* CoBiS (space group Pmn21): HSE06 hybrid DFT shear modulus (Hill average) 75.23 GPa, Young's modulus (Hill average) 182.2 GPa, Poisson's ratio (Hill average) 0.211, longitudinal speed of sound in a polycrystal 4.729 km/s, transverse speed of sound in a polycrystal 2.862 km/s, elastic Debye temperature 358.8 K
* Ga2Al3P3Sb2 (space group Imm2): PET-OMAD-S (machine-learned potential) shear modulus (Hill average) 36.47 GPa, Young's modulus (Hill average) 92.34 GPa, Poisson's ratio (Hill average) 0.266, Vickers hardness (empirical estimate) 5.507 GPa, longitudinal speed of sound in a polycrystal 5.375 km/s, transverse speed of sound in a polycrystal 3.035 km/s
* CsRb2InBr2Cl2 (space group P2/m): PET-OMat-S (machine-learned potential) shear modulus (Hill average) 6.00 GPa, Young's modulus (Hill average) 15.60 GPa, highest zone-centre vibration of the computed cell 116.5 cm⁻¹, Poisson's ratio (Hill average) 0.299, longitudinal speed of sound in a polycrystal 2.534 km/s, transverse speed of sound in a polycrystal 1.356 km/s
* ordered InAs0.2Sb0.8 (space group Cm): PET-MAD-S 1.6+D3(BJ) (machine-learned potential) shear modulus (Hill average) 21.25 GPa, Young's modulus (Hill average) 55.43 GPa, Poisson's ratio (Hill average) 0.304, Vickers hardness (empirical estimate) 3.209 GPa, longitudinal speed of sound in a polycrystal 3.634 km/s, transverse speed of sound in a polycrystal 1.928 km/s
* Cr2Ru5Ir (space group I4/mmm): PET-OMat-S (machine-learned potential) (remark: not the ground state) shear modulus (Hill average) 145.9 GPa, Young's modulus (Hill average) 368.5 GPa, highest zone-centre vibration of the computed cell 230.5 cm⁻¹, Poisson's ratio (Hill average) 0.263, longitudinal speed of sound in a polycrystal 6.054 km/s, transverse speed of sound in a polycrystal 3.434 km/s
* PbSn5S6 (space group C2/m): DFT (PBEsol) shear modulus (Hill average) 32.39 GPa, Young's modulus (Hill average) 82.28 GPa, Poisson's ratio (Hill average) 0.270, longitudinal speed of sound in a polycrystal 4.235 km/s, transverse speed of sound in a polycrystal 2.377 km/s, elastic Debye temperature 273.1 K
* CuCdAlSe3 (space group Cm): DFT (PBEsol) shear modulus (Hill average) 22.94 GPa, Young's modulus (Hill average) 61.50 GPa, Poisson's ratio (Hill average) 0.341, longitudinal speed of sound in a polycrystal 4.268 km/s, transverse speed of sound in a polycrystal 2.098 km/s
* AuCuGa4 (space group P4/mmm): PET-OMat-S (machine-learned potential) shear modulus (Hill average) 22.99 GPa, Young's modulus (Hill average) 62.57 GPa, elastic constant C11 105.2 GPa, elastic constant C12 51.83 GPa, elastic constant C13 65.40 GPa, elastic constant C33 100.6 GPa
* Mn3Co4Ge (space group I4/mmm): PET-OMat-S (machine-learned potential) shear modulus (Hill average) 96.89 GPa, Young's modulus (Hill average) 252.6 GPa, elastic constant C11 366.4 GPa, elastic constant C12 103.1 GPa, elastic constant C13 173.3 GPa, elastic constant C33 298.5 GPa
* AgZnInS3 (space group Cm): PET-OMat-S (machine-learned potential) shear modulus (Hill average) 19.21 GPa, Young's modulus (Hill average) 51.72 GPa, Poisson's ratio (Hill average) 0.346, longitudinal speed of sound in a polycrystal 4.245 km/s, transverse speed of sound in a polycrystal 2.058 km/s, elastic Debye temperature 240.5 K
* ScCuCoGa (space group F-43m): SevenNet-0 (machine-learned potential) shear modulus (Hill average) 12.09 GPa, Young's modulus (Hill average) 35.09 GPa, elastic constant C11 123.8 GPa, elastic constant C12 118.2 GPa, elastic constant C44 28.24 GPa, Poisson's ratio (Hill average) 0.451
* ordered Ta0.5Nb0.5Sb (space group Pmm2): PET-MAD-S 1.6 (machine-learned potential) shear modulus (Hill average) 53.88 GPa, Young's modulus (Hill average) 140.4 GPa, Poisson's ratio (Hill average) 0.303, longitudinal speed of sound in a polycrystal 4.356 km/s, transverse speed of sound in a polycrystal 2.316 km/s, elastic Debye temperature 277.6 K
* rock-salt GaN (space group Fm-3m): DFT (PBEsol) shear modulus (Hill average) 153.5 GPa, Young's modulus (Hill average) 377.2 GPa, energy relative to the wurtzite structure 437.2 meV/atom, Poisson's ratio (Hill average) 0.228, longitudinal speed of sound in a polycrystal 7.685 km/s; vs observed: GaN (P63mc): shear modulus = 123 GPa (isotropic average of measured elastic constants), Young's modulus = 320 GPa; GaN (wurtzite, P63mc): Poisson's ratio = 0.23, longitudinal speed of sound = 8 km/s
* SnGeS3 (space group R-3): DFT-LDA shear modulus (Hill average) 18.96 GPa, Young's modulus (Hill average) 50.00 GPa, elastic constant C11 94.56 GPa, elastic constant C12 62.44 GPa, elastic constant C13 31.70 GPa, elastic constant C33 39.50 GPa
* Sr3Be3SbAs2H3 (space group R3): PET-OMAD-S (machine-learned potential) shear modulus (Hill average) 42.86 GPa, Young's modulus (Hill average) 102.5 GPa, highest zone-centre vibration of the computed cell 1422 cm⁻¹, energy of mixing from SrBeAsH and SrBeSbH in the P3m1 structure 7.132 meV/atom, Poisson's ratio (Hill average) 0.196, longitudinal speed of sound in a polycrystal 4.918 km/s
* Ti6Co4CuAg (space group I4/mmm): MACE-MPA-0 (machine-learned potential) shear modulus (Hill average) 42.29 GPa, Young's modulus (Hill average) 115.0 GPa, highest zone-centre vibration of the computed cell 325.4 cm⁻¹, Poisson's ratio (Hill average) 0.360, longitudinal speed of sound in a polycrystal 5.345 km/s, transverse speed of sound in a polycrystal 2.500 km/s
* CaSeO4 (space group I41/amd): DFT (PBEsol) shear modulus (Hill average) 30.26 GPa, Young's modulus (Hill average) 79.56 GPa, elastic constant C11 126.0 GPa, elastic constant C12 18.89 GPa, elastic constant C13 47.58 GPa
* SrLaInSn (space group F-43m): PET-OMat-S (machine-learned potential) shear modulus (Hill average) 8.88 GPa, Young's modulus (Hill average) 24.69 GPa, elastic constant C11 37.98 GPa, elastic constant C12 37.54 GPa, elastic constant C44 28.52 GPa, Poisson's ratio (Hill average) 0.391
* SrWS4 (space group I41/a): MACE-MPA-0 (machine-learned potential) shear modulus (Hill average) 15.34 GPa, Young's modulus (Hill average) 40.75 GPa, elastic constant C11 61.93 GPa, elastic constant C12 30.41 GPa, elastic constant C13 30.91 GPa, elastic constant C33 49.69 GPa
* TaPdGe (space group P-6m2): PET-OMat-S (machine-learned potential) shear modulus (Hill average) 62.09 GPa, Young's modulus (Hill average) 167.2 GPa, elastic constant C11 276.3 GPa, elastic constant C12 182.0 GPa, elastic constant C13 115.7 GPa, elastic constant C33 263.1 GPa
* InGa6As4Sb3 (space group Cm): MACE-MPA-0 (machine-learned potential) shear modulus (Hill average) 25.21 GPa, Young's modulus (Hill average) 64.57 GPa, Poisson's ratio (Hill average) 0.281, Vickers hardness (empirical estimate) 3.807 GPa, longitudinal speed of sound in a polycrystal 3.968 km/s, transverse speed of sound in a polycrystal 2.192 km/s
* Rb2PdSeS (space group C2/m): PBE0 shear modulus (Hill average) 15.25 GPa, Young's modulus (Hill average) 39.31 GPa, highest zone-centre vibration of the computed cell 297.4 cm⁻¹, energy of mixing from Rb2PdS2 and Rb2PdSe2 in the Immm structure 6.348 meV/atom, Poisson's ratio (Hill average) 0.289, longitudinal speed of sound in a polycrystal 3.351 km/s
* Sr2RhAuN (space group P4/mmm): PET-OMat-S (machine-learned potential) shear modulus (Hill average) 33.60 GPa, Young's modulus (Hill average) 86.20 GPa, elastic constant C11 103.4 GPa, elastic constant C12 23.39 GPa, elastic constant C13 32.53 GPa, elastic constant C33 269.2 GPa
* In2Ga5P3As4 (space group R3m): PET-OMat-S (machine-learned potential) shear modulus (Hill average) 36.11 GPa, Young's modulus (Hill average) 90.36 GPa, elastic constant C11 113.3 GPa, elastic constant C12 36.71 GPa, elastic constant C13 29.32 GPa, elastic constant C33 127.1 GPa